Ti$_2$SnO in No. 65 by GGA-PBE => E$_{form}$ -1.16 eV atom⁻¹
MoZr$_2$TiSi$_8$ in No. 38, [100], [001] shear strain component = +1.2% by MACE-MPA-0 (machine-learned potential) => E(ε) − E(0) 0.664 meV atom⁻¹, shear stress 1.145 GPa
Ga2TeSe in R3m by PBE+D3(BJ) => C$_{33}$ 35.95 GPa, C$_{44}$ 10.35 GPa, polycrystalline Poisson's ratio ν (Hill average) 0.250
Rb2TlVO4 in P21/m by PBE+U => cell length a 7.438 Å, b 6.169 Å, c-axis lattice parameter 7.992 Å, lattice angle β of the conventional cell 109.6 degrees
YAl$_3$B$_2$N$_6$ in No. 156 by GGA-PBE (remark: doubtful: it relaxed to a cell whose proportions differ from the given one's by over 8%) => average DOS within approximately ±0.4 eV of the Fermi level 0.402 states/eV per atom
InGa$_2$AlAs$_4$ in No. 115, -3.6% axial strain in the [100] direction by r²SCAN => volume per atom 23.7 Å^3/atom
GaAlNP in R3m by PET-OMAD-S (machine-learned potential) => lowest zone-center optical phonon frequency (negative if imaginary) 118.9 1/cm
BaPb$_7$Zn$_4$S$_{12}$ in No. 6 by GGA-PBE => harmonic mean of the directional hole effective masses 0.375 m0
SbAlP$_2$ in No. 8 by PET-MAD-S 1.6 (machine-learned potential) => lowest zone-center optical phonon frequency (negative if imaginary) 61.62 1/cm
Cd$_3$ZnSe$_2$Te$_2$ in No. 156, -4.5% axial strain in the [0001] direction by SevenNet-0 (machine-learned potential) => volume per atom 31.0 Å^3/atom
LiCuIn2Se4 in I-4, -3.6% biaxial strain in the (001) plane, other dimensions held by PBE+D3 => calculated energy gap 0.52 eV; vs experimental value: unstrained LiCuIn2Se4 (alloy, I-42d): band gap = 1.5 eV
1T-NbSe$_2$ by optB88-vdW => E$_{form}$ -0.84 eV atom⁻¹
ordered Sn$_{0.2}$Si$_{0.8}$C in No. 44, -1.5% (001) biaxial strain by GFN1-xTB (tight binding) => volume per atom 11.4 Å^3/atom
L12 Ni$_3$Fe in No. 221 by optB86b-vdW => calculated energy gap 0.00 eV
HfPt2NiSi4 in Pm by PET-OMat-S (machine-learned potential) => G$_{Hill}$ 34.48 GPa, isotropic Young's modulus in the Voigt–Reuss–Hill (VRH) scheme 95.67 GPa, polycrystalline Poisson's ratio ν (Hill average) 0.387, polycrystalline longitudinal sound velocity 4.352 km/s, polycrystalline shear wave velocity 1.866 km/s, Debye temperature from elastic constants 251.7 K
TiTaAl$_4$ in No. 74 by MACE-MPA-0 (machine-learned potential) => lowest zone-center optical phonon frequency (negative if imaginary) 83.79 1/cm
NbAsO$_5$ in No. 129 by GGA-PBE => cell length a 6.767 Å, c-axis lattice parameter 4.150 Å, crystal density 4.331 g/cc, average distance from each atom to its closest neighbor 1.724 Å, minimum distance from O to its nearest neighbors 1.703 Å, longest O bond length in the first coordination shell 1.776 Å
β-Sn3N4 in P63/m, +2% biaxial strain in the (11-20) plane, other dimensions held by GGA-PBE => average distance from each atom to its closest neighbor 2.075 Å, minimum distance from Sn to its nearest neighbors 2.068 Å, longest Sn bond length in the first coordination shell 2.097 Å
CoIr in No. 129, P4/nmm configuration, 17% heteroatomic pairs by GGA-PBE => magnetic moment per atom 0.87 μB per atom
ZB InAs, +1% (110) biaxial strain by GFN1-xTB (tight binding) => lowest zone-center optical phonon frequency (negative if imaginary) 223.1 1/cm
La$_2$ScAlO$_6$ in No. 12, +3% (100) biaxial strain, out-of-plane dimension fixed by LDA => harmonic mean of the directional hole effective masses 1.499 m0, E(ε) − E(0) 28.42 meV atom⁻¹, avg. in-plane stress (+ = tension) 12.38 GPa
Ti in No. 225 by GFN1-xTB (tight binding) => G$_{Hill}$ 63.19 GPa, isotropic Young's modulus in the Voigt–Reuss–Hill (VRH) scheme 166.9 GPa, C$_{11}$ 226.2 GPa, C$_{12}$ 119.4 GPa, C$_{44}$ 70.69 GPa; vs experimental value: Ti (P63/mmc): Young's modulus = 110 GPa (approximate); Ti (α (hcp), P63/mmc): shear modulus = 45.6 GPa (293 K)
MoSeTe, 2D form, uniaxial strain ε$_{yy}$ = +1.2%, y in-plane and ⊥ shortest lattice vector by GGA-PBE => in-plane transverse strain -0.256 %
Nb$_5$C$_6$ in No. 193 by MACE-MPA-0 (machine-learned potential) => lowest zone-center optical phonon frequency (negative if imaginary) 106.5 1/cm